First-principles data

When Au6AsPS6 (R3) is calculated with r2SCAN meta-GGA, the mh* (harmonic average over directions) is 0.960 m0.
When triclinic W3NbTa2C5 (No. 1) is calculated with vdW-DF-cx (remark: doubtful: it includes the strain energy of another functional's geometry), the E_mix (ref. Nb3W3C5 and Ta3W3C5, both Cm) is -1.320 meV per atom.
We ran r2SCAN meta-GGA on the monoclinic Hf6C5 (110) surface (No. 12) (14.0 Å thick film) and found that its workfunction is 2.9 eV.
We ran CHGNet 0.3.0+D3(BJ) (machine-learned potential) on a 2D form of hexagonal Hg3AsSe4I (No. 186) (2 monolayers) and found that its cleavage energy Ecl is 0.4 J/m².
We ran SevenNet-l3i5+D3(BJ) (machine-learned potential) on monoclinic ordered Mg0.25Zn0.75O (No. 6) and found that its cell volume per atom is 12 A^3/atom.
When the (110) surface of GeSiO4 (C2221) (10.2 Å film) is calculated with vdW-DF-cx (remark: doubtful: it includes the strain energy of another functional's geometry), the γ_surf is 1.1 J/m².
When a sheet of B3P2N (Cmcm) (2 layers) is calculated with HSE06 hybrid DFT, the CBM depth below vacuum is 3.9 eV.
When the tetragonal Ga2InSb3 (100) surface (No. 119) (6.6 Å thick film) is calculated with PBEsol+D3 (remark: doubtful), the workfunction is 4.4 eV.
We ran RPBE on substitutional Ru on the Co site (next to 6 Si and 2 Zr) in orthorhombic Ni2Co2Zr3Si5 (No. 25) (substituted fraction x = 1/4) (remark: doubtful: it includes the strain energy of another functional's geometry) and found that its substitution energy E_sub is -0.1 eV.
When neutral antisite S on the P sublattice in rhombohedral Au3PS3 (No. 161) (28-site supercell, all Δμ = 0 relative to the elemental phases) is calculated with DFT (PBE) (remark: doubtful: it includes the strain energy of another functional's geometry), the E_form is 1.4 eV.
We ran MACE-MPA-0 (machine-learned potential) on a neutral vacancy on the P sublattice (site 4 of 6) in monoclinic Al7P6As (No. 8) (42-site supercell, all Δμ = 0 relative to the elemental phases) and found that its E_form is 3.5 eV.
When a 2D form of monoclinic ordered GeS0.5Se0.5 (No. 6) (1-layer) is calculated with DFT-LDA, the ionization energy is 4.9 eV. Experimentally, GeS0.5Se0.5 (alloy, Pnma) has an ionisation energy of 5.6 eV (XPS).
We ran DFT (PBEsol) on Co3NiSi8 (I4/mmm) and found that its electronic density of states near the Fermi level (within about 0.4 eV) is 0.253 states/eV per atom.
When a 2D form of monoclinic ordered W0.5Mo0.5SeTe (No. 6) (1-layer) is calculated with HSE06 hybrid DFT, the ionization energy is 5.2 eV.
We ran DFT (PBE) on a neutral vacancy on the Te sublattice (next to 3 Ti) in trigonal SnTiS2Te2 (No. 156) (24-site supercell, all Δμ = 0 relative to the elemental phases) (remark: doubtful: it includes the strain energy of another functional's geometry) and found that its E_form is 1.7 eV.
We ran r2SCAN meta-GGA on the rhombohedral ordered Mg0.2Cd0.4Zn0.4Te (11-20) surface (No. 160) (8.9 Å thick film) and found that its CBM depth below vacuum is 3.4 eV.